First-principles data

Task: estimate the vdW-DF-C09 result for a neutral Te interstitial in Sc4GaTe2Se (P2/m) (32-atom cell) (remark: doubtful: a label or description may not fit the structure that was computed).
Answer: electronic density of states near the Fermi level (within about 0.4 eV) 0.491 states/eV per atom

Q: What does MS1 give for the neutral N vacancy ($\mathrm{V_{N}}$) (site 4 of 8) in ScGaAl$_{6}$N$_{8}$ (No. 6) (32-atom supercell) (remark: doubtful)?
A: The net spin magnetization integrated over the cell is 0.125 μ_B and the largest on-site spin moment is 0.021 μ_B.

Q: What does DFT (PBEsol) give for CsLuTe$_{2}$ (No. 166)?
A: The compression modulus is 31 GPa.

Task: estimate the DFT (r2SCAN) result for MgMnSn$_{4}$ (No. 69).
Answer: unit-cell edge length a 9.716 Å, lattice constant b 9.716 Å and c-axis length 11.78 Å

Task: estimate the r²SCAN+D3(BJ) result for P incorporated on the O sublattice ($\mathrm{P_{O}}$) (4-fold site) in monoclinic Ba$_{2}$BiTaO$_{6}$ (1 out of 18).
Answer: net spin magnetization integrated over the cell 1 μ_B and largest on-site spin moment 0.557 μ_B

Task: estimate the AM05 result for neutral Y on the Sc site ($\mathrm{Y_{Sc}}$) in YScAs$_{2}$O$_{8}$ (No. 119) (supercell size: 48 atoms, reference: pure elements) (remark: doubtful: it includes the strain energy of another functional's geometry).
Answer: formation energy -0.95 eV

Task: estimate the HSE06+D3 result for Zr3S5Te (P31m).
Answer: calculated electronic band gap 1.40 eV

Q: What does DFT (r2SCAN) give for a (10$\bar{1}$0)-oriented surface of NaLuO$_{2}$ (No. 166) (5.7 Å thick film)?
A: The surface energy per unit area is 2.14 J/m2.

Q: What does DFT (r2SCAN) give for a (001)-oriented surface of ScTiIr (No. 62) (7.7 Å thick film)?
A: The electronic density of states near the Fermi level (within about 0.2 eV) is 1.035 states/eV per atom.

Q: What does DFT (LDA) give for the (001) surface of TiRuO4 (P21/c) (7.3 Å film)?
A: The calculated electronic band gap is 0.00 eV.

Task: estimate the DFT (PBEsol) result for NaIrS$_{2}$ (No. 164).
Answer: lowest zone-centre optic mode frequency (negative when imaginary) 116.7 1/cm

Task: estimate the HSE06+D3(BJ) result for the neutral Ga vacancy ($\mathrm{V_{Ga}}$) (site 1 of 3) in In$_{5}$Ga$_{3}$Se$_{5}$S$_{3}$ (No. 156) (48-atom supercell) (remark: doubtful).
Answer: net spin magnetization integrated over the cell 0.500 μ_B and largest on-site spin moment 0.043 μ_B

Task: estimate the optB88-vdW result for a (11$\bar{2}$0)-oriented surface of RbSnInCl$_{6}$ (No. 149) (10.6 Å thick film).
Answer: VBM depth below vacuum 6.81 eV

Measurements on SrSnO3 (Pnma) find an ionisation energy of 7.923 eV (film, 11 nm, in situ UPS).
Q: What does HISS give for a (110)-oriented surface of SrSnO$_{3}$ (No. 63) (6.1 Å thick film)?
A: The VBM depth below vacuum is 7.03 eV.

Q: What does DFT (r2SCAN) give for Si incorporated on the As sublattice ($\mathrm{Si_{As}}$) (8-fold site) in YbCuAs$_{2}$ (No. 129) (1 out of 16)?
A: The electronic density of states near the Fermi level (within about 0.4 eV) is 2.116 states/eV per atom.

Task: estimate the HISS result for Ba$_{2}$Pd$_{4}$AuSn$_{3}$ (No. 115).
Answer: electronic density of states near the Fermi level (within about 0.4 eV) 0.428 states/eV per atom